Within HISS, the (010) surface of Cs<sub>2</sub>PbSbH (P2<sub>1</sub>/m) (7.0 Å thick film) is found to have a calculated band-gap energy of 1.44 eV.
Within PET-OMat-S (machine-learned potential), Cu<sub>2</sub>Co<sub>8</sub>Ni intermetallic (C2/m) is found to have a heat of formation of 0.07 eV/atom.
The (0001) surface of InSn<sub>3</sub> intermetallic (P6<sub>3</sub>/mmc) (8.2 Å thick film) was studied in PBEsol, where its surface energy σ equals 0.48 J/m2.
Within PBEsol, a substitutional Ti impurity at the Sn site in scrutinyite-type SnO<sub>2</sub> (substituted fraction x = 1/8) is found to have a calculated widest band gap in the vicinity of the Fermi level of 1.805 eV and a calculated energy separation between the highest filled and lowest empty states of 1.805 eV. Measurements on SnO2 (Pbcn) find a band gap of 3.74 eV (film, optical transmission).
The (11-20) surface of gold tin antimonide (AuSn<sub>2</sub>Sb) (R-3m) (8.4 Å thick film) was studied in HSE06, where its DOS within ~0.2 eV of E<sub>F</sub> equals 0.374 states/eV per atom.
Within SOGGA, a substitutional Ga impurity at the Si site in Ca<sub>2</sub>GeSiN<sub>4</sub> (I-4) (substituted fraction x = 1/4) (remark: doubtful: the moment doesn't fit the electron count, so bands are partly filled on this k-mesh) is found to have a cell spin magnetic moment of 0.851 μB and a largest atomic spin magnetic moment of 0.094 μB.
Within r2SCAN+SOC, a neutral Pd vacancy (site 3 of 5) in La<sub>3</sub>TiPd<sub>12</sub> intermetallic (P4/mmm) (32 atoms per supercell, pure elements as reference) (remark: doubtful: it includes the strain energy of another functional's geometry) is found to have a defect formation energy of 1.39 eV.
Within r²SCAN, PdZn<sub>5</sub> intermetallic (Cmmm) is found to have a cell volume per atom of 13.9 Å3/atom.
Ti<sub>4</sub>W intermetallic (P2<sub>1</sub>/m) was studied in HSE06 (remark: doubtful: it includes the strain energy of another functional's geometry), where its heat of formation equals 0.08 eV/atom.
A substitutional Au impurity at the Fe site in Cr<sub>3</sub>Fe<sub>3</sub>GeAs<sub>2</sub> (P31m) (substituted fraction x = 1/9) was studied in PBEsol (remark: doubtful), where its substitutional energy equals 1.62 eV.
Within PBEsol, CaCo<sub>2</sub>SiGe (I4mm) is found to have an elastic stiffness coefficient c<sub>33</sub> of 173.9 GPa, an elastic stiffness coefficient c<sub>44</sub> of 82.19 GPa and an isotropic Poisson ratio (VRH) of 0.228.
Within HSE06, a neutral Y vacancy in yttrium palladium zinc germanide (Y<sub>3</sub>PdZn<sub>3</sub>Ge<sub>2</sub>) (P31m) (54-atom simulation cell) is found to have a DOS within ~0.4 eV of E<sub>F</sub> of 0.322 states/eV per atom.